Yb2CdSb2 (Cmc21): calculated and measured properties

### Volume
| source | value | notes |
|---|---|---|
| r²SCAN+rVV10 | 27.71 Å³/atom | calculated |
| expt. | 28.87 Å³/atom | 120 K, diffraction |